Calculated properties

Crystal, Symmetry, Case, measured, Theory, Remark, Result
SrAu2Cd, R-3m, -, -, DFT-LDA, -, DOS within ~0.2 eV of EF 0.387 states/eV per atom; average band velocity magnitude at EF 8.580 10⁵ m/s
CdPbSnS3, Pmn21, -, -, DFT (r2SCAN), -, harmonic average of the effective mass of holes over crystal directions 0.447 mₑ; Hill shear modulus 20.44 GPa; Young's modulus E in the Hill approximation 52.61 GPa; frequency of the highest optical mode at Γ in the computed cell 266.0 cm-1; enthalpy of mixing ΔH_mix from the Pmmn end members Pb2SnS3 and Cd2SnS3 -6.564 meV atom⁻¹; Hill-averaged Poisson ratio 0.287
RuRh2, I4/mmm, -, -, DFT (PBEsol), -, calculated energy band gap 0.00 eV
Ni2PdZn3, P4/mmm, -, -, hybrid DFT (HSE06), -, mean atomic volume 12.6 Å³/atom
CuAu-type InGaP2, -, superlattice with a 1 + 1 repeat, -, PET-OMAD-S (machine-learned potential), -, "κl,avg (300 K) 48.10 W/m-K; in-plane (⊥ c) lattice thermal conductivity at 300 K 50.95 W/m-K; κph ∥ c at 300 K 42.40 W/m-K; κl,avg (300 K, no isotope scattering) 49.58 W/m-K"
LaAuAl5, P4/mmm, -, -, DFT (r2SCAN), -, mean atomic volume 20.1 Å³/atom
LaIrGa5, P4/mmm, -, -, DFT (r2SCAN), -, mean atomic volume 19.5 Å³/atom
In4PN2Sb, P-4m2, -, -, PBEsol+D3(BJ), -, DOS within ~0.2 eV of EF 0.253 states/eV per atom
Ba2MnTeO6, Fm-3m, -, "ordered moment 4.34 μB (for Mn, 2.1 K, neutron powder diffraction)", LDA+U, not the ground state, maximum local spin moment 4.474 μB
Bi2O2S, Pnnm, +0.5% axial strain in the [001] direction, -, DFT (r2SCAN), without LO-TO splitting, highest phonon wavenumber at q = 0 (without LO–TO splitting) 545 cm-1
MoWPt10, C2/m, -, -, vdW-DF2, -, formation energy per atom -0.17 eV/atom
IrAgCu3, Cm, under biaxial strain of +3.6% in the (001) plane, -, DFT-LDA, -, DOS within ~0.2 eV of EF 0.607 states/eV per atom
Cs2Na2Mg4As3P, I4mm, under 8 GPa pressure, -, TM, -, mean atomic volume 22.5 Å³/atom
Nb5V, C2/m, -, -, hybrid DFT (HSE06), -, calculated energy band gap 0.00 eV
Nb5Pt3, Cmmm, -, -, PET-MAD-S 1.6 (machine-learned potential), doubtful: it relaxed to a cell whose proportions differ from the given one's by over 8%, mean atomic volume 16.9 Å³/atom
HfMoSi, Fmmm, -, -, PBEsol+DMFT, -, largest lasting magnetic moment of any d shell in the paramagnetic regime 0.122 μB; largest equal-time local magnetic moment of any d shell 1.777 μB; mass enhancement m*/m 1.081
TiMo2Ir, F-43m, -, -, DFT (PBEsol), without LO-TO splitting, highest phonon wavenumber at q = 0 (without LO–TO splitting) 237 cm-1
Sn3Si7, I-4m2, -, -, DFT-LDA, -, mean atomic volume 23.4 Å³/atom
GeRu2O6, P-31m, -, -, DFT (PBEsol), -, net spin moment 0.19 μB per atom
CoSn2, I4/mcm, -, volume 18.42 Å³/atom (diffraction), DFT (PBEsol), -, mean atomic volume 17.7 Å³/atom
GaB3As2BiSb, Cm, -, -, PET-OMat-S (machine-learned potential), without LO-TO splitting, highest phonon wavenumber at q = 0 (without LO–TO splitting) 609 cm-1
Ta7Pt, I4/mmm, -, -, hybrid DFT (HSE06), without LO-TO splitting, highest phonon wavenumber at q = 0 (without LO–TO splitting) 194 cm-1
K2NiF4-type Ba2SnO4, -, -, -, evGW@r2SCAN, -, calculated energy band gap 5.14 eV
delafossite CuAlO2, R-3m, +3% biaxial strain in the (10-10) plane, -, DFT (r2SCAN), -, lattice strain perpendicular to the (10-10) planes -1.497 %